Tb32CdPo31 (Pm-3m) by r2SCAN+rVV10 → formation energy from the elements -1.1 eV per atom
Ta5Ge3B (P63/mcm) by r2SCAN → magnetic moment 0.0 μ_B/atom
Ti₅Te₈ (C2/m), no spin by r2SCAN → density ρ 6.17 g/cm³, cohesive energy of the solid 4.04 eV per atom, DOS at EF 0.705 per eV per atom
AuSbTe (C2/m) by r2SCAN+rVV10 → volume 29 Å^3/atom
perovskite MnVO₃, (100) slab by r2SCAN+U → Ead of CO on a metal(loid) cation -0.47 eV
Cs₂Bi₂O₅ (Imma) by r2SCAN → magnetic moment 0.0 μ_B/atom
Ti₂CN (P4/mmm) by r2SCAN → shear modulus 214 GPa, Young's modulus of elasticity 513 GPa [experiment: Ti2CN (alloy, Fm-3m): Young's modulus = 430 GPa (sound velocity)]
InGa₃O₆ (P-1) by HSE06 → static k value 10
pyrophanite (MnTiO₃) (R-3), (0001) slab by r2SCAN (remark: on (0001), O next to Mn, H to O) → r2SCAN dissociative adsorption energy of H₂O (adjacent fragments) -0.60 eV
In₃AsSe₃ (Pmm2) by r2SCAN → calculated band gap 0.5 eV
Sc₂NiSi₂ (C2/m) by r2SCAN+rVV10 → shear modulus 78 GPa, Young's modulus of elasticity 194 GPa
LiPd₂Tl (I4/mmm) by r2SCAN → volume 16 Å^3/atom
Hg₄CdSe₅ (I-4m2) by HSE06+D3 → volume 28 Å^3/atom
Ca₅Al₂Si₂N₈ (Pbcn) by GW (G₀W₀@r2SCAN) → calculated band gap 4.7 eV
LaMn₃Cr₄O₁₂ (Im-3) by r2SCAN+U, at 300 K with vibrations → atomic volume at 300 K with phonon contributions (r2SCAN+U) 10.26 Å^3/atom
monoclinic Nb₆C₅ (C2/m), (131) slab by r2SCAN → surface energy σ 1.9 J/m^2
Sr₂Ga₂O₅ (Ima2), (010) slab by r2SCAN+rVV10 → depth of the valence band maximum below the vacuum level in semilocal DFT 6.32 eV, semilocal electron affinity χ = E_vac − EC 3.93 eV
orthorhombic BiCrO₃, (100) slab by r2SCAN+U → adsorption energy of atomic hydrogen on a surface anion -0.48 eV
ZnSiAsP (I2₁2₁2₁), (110) slab by HSE06, as a correction to r2SCAN+rVV10 → ionisation energy (IE) of the most stable crystal face calculated with HSE06 5.64 eV, depth of the HSE06 conduction band minimum below the vacuum level 3.85 eV
Nd3Ag4Sn4 (Immm) by r2SCAN → volume 24 Å^3/atom
Y₂AuTe (Cmcm) by r2SCAN+rVV10 → calculated band gap 0.0 eV
La₁₇FeSn₆O₃₆ (P1) by r2SCAN (remark: the magnetic order is undecided) → magnetic moment 0.1 μ_B/atom
tetragonal double perovskite Sr₂FeNbO₆ by r2SCAN+U (on a learned potential's structures, which DFT didn't relax again where its forces were small, with any size correction from that potential's own relaxations) (remark: here with no correction for the supercell's size) → activation barrier for oxygen vacancy migration in three dimensions 0.77 eV
Rb₂Ba₆Sb₅HO (I4/mcm), Sb-site vacancy (V_Sb) by the study of a defect in HSE06 (with r2SCAN+rVV10's lattice and size correction) → ΔE between deepest V_Sb level and nearest band edge (HSE06) 0.46 eV, HSE06 donor charge transition level below the conduction band minimum 0.46 eV
ZrSI (Pmmn) by r2SCAN+rVV10 → magnetic moment 0.0 μ_B/atom
YB4 (P4/mbm) by r2SCAN → elongation ratio of the Wulff shape 1, flatness of the crystal's equilibrium form 1.08, ⟨γ⟩_Wulff 2.087 J/m^2, formation energy of a 5 nm nanoparticle -0.490 eV per atom, sphericity of the Wulff shape 0.93
Sc₃TeS (P2₁/m), (10-1) slab by r2SCAN → workfunction 3.3 eV
Ti2WGa (P4/mmm) by r2SCAN+rVV10 → shear modulus 80 GPa, Young's modulus of elasticity 207 GPa
CuInSeS (Cc) by HSE06 → volume 23 Å^3/atom
Ba3SiS5 (Pnma) by G₀W₀@r2SCAN (with r2SCAN's spin-orbit coupling added) → calculated G0W0+SOC direct band gap 4.45 eV, smallest vertical gap minus band gap by single-shot GW including spin-orbit effects 0.00 eV
ThRu3C (Pm-3m) by r2SCAN+rVV10 → bulk modulus K 242 GPa
ilmenite-type ZnTiO₃ by r2SCAN → self-trapped electron level depth 1.31 eV, energy gain on self-trapping of an excess electron 0.50 eV, depth of the self-trapped electron level on Ti 1.31 eV